Crystal	Symmetry	Case	Theory	Remark	Result	measured
AlSc2Y3N6	P3m1, no. 156	-	DFT (PBE)	-	calculated band gap 0.2 eV	-
Pd6SiGe2	P3	+1.6% biaxial strain in the (0001) plane	DFT (PBE)	-	density of states within about 0.2 eV of the Fermi level 0.224 states/eV per atom; mean in-plane stress, positive in tension 1.077 GPa	-
NbHfSr2O6	P4/mmm, no. 123	-	DFT (PBEsol)	-	energy of formation -3.2 eV per atom	-
CsCdBr3	P63/mmc	+1% uniaxial strain along [11-20]	DFT (PBE)	-	volume 38 Å³ per atom	unstrained CsCdBr3 (P63mc): volume = 34.87 Å³/atom (293 K, diffraction)
BaSrZr2O6	Imm2	-1% biaxial strain in the (010) plane	revPBE	doubtful	hole mass (harmonic mean over directions) 2.463 m_e	-
Ge5Si7	P3m1, no. 156	biaxially strained by -1.5% in the (10-10) plane, cell otherwise fixed	Tersoff (force field)	-	energy relative to the unstrained cell 6.549 meV/atom; mean in-plane stress, positive in tension -3.433 GPa	-
ZnCaO2	P-4m2, no. 115	-	SevenNet-l3i5 (machine-learned potential)	without LO-TO splitting	top optical phonon 454 cm⁻¹	-
Ag4NaSb2	R-3m, no. 166	-	SCAN	-	density of states within about 0.2 eV of the Fermi level 0.272 states/eV per atom	-
SnH4	Cmcm	-	DFT (PBEsol)	-	lattice constant a 4.197 Å; lattice constant b 10.91 Å; lattice constant c 4.483 Å; density 3.971 g/cm³; mean distance to the nearest neighbour 1.111 Å	-
ScSbSTe2	R3m	-	PBE+D3(BJ)	-	volume 26 Å³ per atom	-
YAgSTe	Pmm2	+1% biaxial strain in the (001) plane	DFT (r2SCAN)	-	longest distance from Ag to its first shell of neighbours 2.916 Å; strain normal to the (001) plane -0.953 %	-
CdSSe4	Pmn2_1, no. 31	uniaxially strained by -1.6% along [100]	PBE+D3(BJ)	-	volume 31 Å³ per atom	-